Task: estimate the r²SCAN+rVV10 shifted to the HSE06 gap result for C13H11BrO2S (space group P-1).
Answer: n(0) 1.83, optical dielectric constant 3.36, refractive index n (λ = 589 nm) 1.89, Δn (long-wavelength limit) 0.135, Δn at 589 nm 0.150 and Abbe value 21

Task: estimate the r²SCAN+U shifted to the HSE06 gap result for Nb3UK4O12 (space group Im-3m).
Answer: n(0) 2.17, optical dielectric constant 4.71, refractive index n (λ = 589 nm) 2.25, optical absorption edge at 1 μm⁻¹ (direct transitions only) 3.89 eV, calculated absorption onset relative to the band gap 1.20 eV and optical absorption edge at 10 μm⁻¹ (direct transitions only) 4.45 eV

Q: What does r²SCAN+rVV10 shifted to the HSE06 gap give for TiRb2SeS2 (space group P-1)?
A: The n(0) is 2.05, the optical dielectric constant is 4.21, the refractive index n (λ = 589 nm) is 2.20, the Δn (long-wavelength limit) is 0.246, the Δn at 589 nm is 0.309 and the optical absorption edge at 1 μm⁻¹ (direct transitions only) is 2.44 eV.

Task: estimate the r²SCAN shifted to the HSE06 gap+SOC result for BiKIF3 (space group C2/m).
Answer: n(0) 1.98, optical dielectric constant 3.92, refractive index n (λ = 589 nm) 2.09, Δn (long-wavelength limit) 0.123, Δn at 589 nm 0.181 and Abbe value 10

Q: What does r²SCAN shifted to the HSE06 gap give for Sn4Au4Zr2Hf (space group I-42m)?
A: The n(0) is 4.38, the optical dielectric constant is 19.1, the refractive index n (λ = 589 nm) is 5.01, the Δn (long-wavelength limit) is 0.006, the Δn at 589 nm is 0.951 and the optical absorption edge at 1 μm⁻¹ (direct transitions only) is 1.18 eV.

Q: What does r²SCAN+rVV10 shifted to the HSE06 gap give for InDyBa3S6 (space group R-3c)?
A: The n(0) is 2.33, the optical dielectric constant is 5.41, the refractive index n (λ = 589 nm) is 2.44, the Δn (long-wavelength limit) is 0.084, the Δn at 589 nm is 0.111 and the Abbe value is 15.

Q: What does r²SCAN+U+rVV10 shifted to the HSE06 gap give for TiAl2Br8 (space group Pnnm)?
A: The n(0) is 1.83, the optical dielectric constant is 3.33, the refractive index n (λ = 589 nm) is 1.86, the Δn (long-wavelength limit) is 0.058, the Δn at 589 nm is 0.067 and the Abbe value is 32.

Task: estimate the r²SCAN shifted to the HSE06 gap result for NbLi6CsO6 (space group R-3m).
Answer: n(0) 1.89, optical dielectric constant 3.57, refractive index n (λ = 589 nm) 1.93, Δn (long-wavelength limit) 0.044, Δn at 589 nm 0.047 and Abbe value 35

Task: estimate the r²SCAN+rVV10 shifted to the HSE06 gap result for Bi2Ba3 (space group R-3c).
Answer: n(0) 2.84, optical dielectric constant 8.05, refractive index n (λ = 589 nm) 3.62, Δn (long-wavelength limit) 0.127, Δn at 589 nm 0.092 and optical absorption edge at 1 μm⁻¹ (direct transitions only) 1.21 eV

Q: What does r²SCAN shifted to the HSE06 gap give for Cu3YPb2Sr2O8 (space group Pmna)?
A: The n(0) is 2.39, the optical dielectric constant is 5.69, the refractive index n (λ = 589 nm) is 2.60, the Δn (long-wavelength limit) is 0.147, the Δn at 589 nm is 0.252 and the optical absorption edge at 1 μm⁻¹ (direct transitions only) is 2.47 eV.

Q: What does r²SCAN+rVV10 shifted to the HSE06 gap give for NaSr2BiS4 (space group Imma)?
A: The n(0) is 2.49, the optical dielectric constant is 6.22, the refractive index n (λ = 589 nm) is 2.70, the Δn (long-wavelength limit) is 0.104, the Δn at 589 nm is 0.147 and the optical absorption edge at 1 μm⁻¹ (direct transitions only) is 2.80 eV.

Task: estimate the r²SCAN shifted to the HSE06 gap result for Cu2GdNdO2S2 (space group P4mm).
Answer: n(0) 2.51, optical dielectric constant 6.28, refractive index n (λ = 589 nm) 2.65, Δn (long-wavelength limit) 0.107, Δn at 589 nm 0.143 and Abbe value 13

Task: estimate the r²SCAN+rVV10 shifted to the HSE06 gap result for Cs2Li2NpSe4 (space group C2/m).
Answer: n(0) 2.23, optical dielectric constant 4.97, refractive index n (λ = 589 nm) 2.42, Δn (long-wavelength limit) 0.125, Δn at 589 nm 0.217 and optical absorption edge at 1 μm⁻¹ (direct transitions only) 2.28 eV

Q: What does r²SCAN shifted to the HSE06 gap give for BeLuKF6 (space group P2_1/m)?
A: The n(0) is 1.45, the optical dielectric constant is 2.10, the refractive index n (λ = 589 nm) is 1.45, the Δn (long-wavelength limit) is 0.012, the Δn at 589 nm is 0.012 and the Abbe value is 130.

Task: estimate the r²SCAN+rVV10 shifted to the HSE06 gap result for OsNaCsCl6 (space group C2).
Answer: n(0) 1.76, optical dielectric constant 3.10, refractive index n (λ = 589 nm) 1.85, Δn (long-wavelength limit) 0.030, Δn at 589 nm 0.086 and optical absorption edge at 1 μm⁻¹ (direct transitions only) 1.71 eV

Task: estimate the r²SCAN+U shifted to the HSE06 gap result for BaMgMoF7 (space group P21/c).
Answer: n(0) 1.59, optical dielectric constant 2.52, refractive index n (λ = 589 nm) 1.60, Δn (long-wavelength limit) 0.012, Δn at 589 nm 0.013 and Abbe value 62

Q: What does r²SCAN+rVV10 shifted to the HSE06 gap give for VTaAg6Se8 (space group P-4m2)?
A: The n(0) is 2.49, the optical dielectric constant is 6.22, the refractive index n (λ = 589 nm) is 2.92, the Δn (long-wavelength limit) is 0.000, the Δn at 589 nm is 0.037 and the optical absorption edge at 1 μm⁻¹ (direct transitions only) is 1.95 eV.

Task: estimate the r²SCAN shifted to the HSE06 gap result for Hf2NiRuSb2 (space group I-42d).
Answer: n(0) 4.03, optical dielectric constant 16.3, refractive index n (λ = 589 nm) 5.01, Δn (long-wavelength limit) 0.014, Δn at 589 nm 0.326 and optical absorption edge at 1 μm⁻¹ (direct transitions only) 1.47 eV

Task: estimate the r²SCAN+U shifted to the HSE06 gap result for CsMn4O8 (space group C2/m).
Answer: n(0) 2.04, optical dielectric constant 4.17, refractive index n (λ = 589 nm) 2.19, Δn (long-wavelength limit) 0.402, Δn at 589 nm 0.546 and optical absorption edge at 1 μm⁻¹ (direct transitions only) 2.47 eV

Task: estimate the r²SCAN shifted to the HSE06 gap result for henmilite (Ca2CuB2O12H12).
Answer: n(0) 1.57, optical dielectric constant 2.46, refractive index n (λ = 589 nm) 1.58, Δn (long-wavelength limit) 0.047, Δn at 589 nm 0.051 and Abbe value 69
In experiments on it, the refractive index is 1.615 (henmilite, at 589 nm, greatest principal value).

Task: estimate the r²SCAN shifted to the HSE06 gap result for UPaBaO6 (space group P-31c).
Answer: n(0) 1.87, optical dielectric constant 3.51, refractive index n (λ = 589 nm) 1.90, Δn (long-wavelength limit) 0.165, Δn at 589 nm 0.178 and Abbe value 39

Q: What does r²SCAN shifted to the HSE06 gap give for MgS2O7 (space group P-1)?
A: The n(0) is 1.54, the optical dielectric constant is 2.36, the refractive index n (λ = 589 nm) is 1.55, the Δn (long-wavelength limit) is 0.008, the Δn at 589 nm is 0.008 and the Abbe value is 83.

Task: estimate the r²SCAN shifted to the HSE06 gap result for langbeinite-type Rb2Ca2S3O12.
Answer: n(0) 1.55, optical dielectric constant 2.40, refractive index n (λ = 589 nm) 1.56, Abbe value 80, optical absorption edge at 1 μm⁻¹ (direct transitions only) 8.67 eV and calculated absorption onset relative to the band gap 1.34 eV
Experiment gives it a refractive index of 1.52 (powder, at 589 nm, grain immersion).

Q: What does r²SCAN+U shifted to the HSE06 gap give for MoBaF7 (space group P2_1/m)?
A: The n(0) is 1.66, the optical dielectric constant is 2.77, the refractive index n (λ = 589 nm) is 1.70, the Δn (long-wavelength limit) is 0.021, the Δn at 589 nm is 0.036 and the optical absorption edge at 1 μm⁻¹ (direct transitions only) is 4.66 eV.